Simulation summary

Cs2F6Rh [P-3m1, #164] / GGA-PBEsol / incompressibility 21 GPa
HfPdCdAl [F-43m] / MACE-MPA-0 (machine-learned potential) / incompressibility 122 GPa
PdSe4Sn [C2/m, #12], started as P-1 / rVV10 / incompressibility 46 GPa
CoTa7 [Im-3m, #229] / optB86b-vdW / incompressibility 206 GPa
Pt3AgGa2 [P4/mmm] / GGA-PBEsol / incompressibility 191 GPa
CsRhSe2 [R-3m, #166] / MACE-MPA-0 (machine-learned potential) / incompressibility 45 GPa
CaPtO3 [Cmcm] / GGA-PBEsol / incompressibility 166 GPa
CuInSbS4 [Imma] / GGA-PBEsol / incompressibility 78 GPa
SSn [P-6m2, #187] / PET-OMat-S (machine-learned potential) / incompressibility 48 GPa; vs measured: SSn (Pnma): bulk modulus 36.6 GPa (synchrotron powder XRD under pressure)
Al2CoSn [Cmcm, #63], on the lattice of CoGaAl2 / MACE-MPA-0 (machine-learned potential) / incompressibility 196 GPa
WNi3 [Pm-3n] / GGA-PBEsol / incompressibility 270 GPa
AsBa [P-6m2, #187] / PET-MAD-S 1.6 (machine-learned potential) / incompressibility 35 GPa
BaAgZn2 [R-3m] / PET-OMat-S (machine-learned potential) / incompressibility 37 GPa
Ni2CuIn4 [R-3m] / r²SCAN / incompressibility 87 GPa
O6ScTaZr [P-31c, #163], on the lattice of ScTiTaO6 / SevenNet-0 (machine-learned potential) / incompressibility 216 GPa
GeSn4Te5 [I4, #79] / PET-OMAD-S (machine-learned potential) / incompressibility 38 GPa; vs measured: Sn0.8Ge0.2Te (alloy, Fm-3m): bulk modulus 36.89 GPa (diamond-anvil synchrotron X-ray diffraction at room temperature)
Ta3Ag [Cmmm], at 8 GPa / EAM (force field) (remark: doubtful: it relaxed to a cell whose proportions differ from the given one's by over 8%) / incompressibility 180 GPa
Al7Ni5 [Amm2, #38] / EAM (force field) (remark: doubtful: it relaxed to a cell whose proportions differ from the given one's by over 8%) / incompressibility 78 GPa
Br7SrTa [P21/m, #11] / PET-MAD-S 1.6 (machine-learned potential) / incompressibility 6 GPa
Cd6MgSe5Te2 [R3m, #160] / PET-OMat-S (machine-learned potential) / incompressibility 41 GPa
MoTaTi2 [P4/mmm, #123] / MACE-MPA-0 (machine-learned potential) / incompressibility 140 GPa
CdIn2O4 [P-42m] / r²SCAN / incompressibility 72 GPa
S3Y2 [P21/m, #11] / MACE-MPA-0 (machine-learned potential) / incompressibility 57 GPa
Pd4W [R-3m, #166] / EAM (force field) / incompressibility 166 GPa
WMo2IrO8 [P2/m] / PET-MAD-S 1.6 (machine-learned potential) / incompressibility 249 GPa
HfPd6Zr [P4/mmm, #123] / PET-OMat-S (machine-learned potential) / incompressibility 170 GPa
Cu2Ga2Sr [P4/nmm, #129] / MACE-MPA-0 (machine-learned potential) / incompressibility 56 GPa
C2Lu [C2/c, #15], on the lattice of GdC2 / r²SCAN / incompressibility 52 GPa
AlSr6Zn [Cmmm, #65] / SevenNet-l3i5 (machine-learned potential) / incompressibility 18 GPa
PZnZr3 [Cmcm, #63], on the lattice of Zr3SiP / PET-MAD-S 1.6 (machine-learned potential) (remark: doubtful: it relaxed to a cell whose proportions differ from the given one's by over 8%) / incompressibility 124 GPa
As2Cu2GeHf2Si [P-4m2, #115] / PET-OMat-S (machine-learned potential) / incompressibility 121 GPa
AsKMn [P4/nmm, #129], at 4.5 GPa / PET-OMat-S (machine-learned potential) (remark: doubtful: it relaxed to a cell whose proportions differ from the given one's by over 8%) / incompressibility 49 GPa